1. HfZr3SnO10 (R3m): SCAN computed smallest direct gap 3.616 eV
2. C6H14N2Te10 (P-1), -1.6% uniaxial strain along [100]: rVV10 computed smallest direct gap 0.855 eV
3. manganese selenide (P-3m1), biaxially strained by +2% in the (0001) plane, cell otherwise fixed: r2SCAN computed smallest direct gap 1.855 eV; vs lab value: MnSe (F-43m): band gap 3.4 eV (film)
4. BaCaAl4Se4Te4 (C222): HSEsol computed smallest direct gap 3.255 eV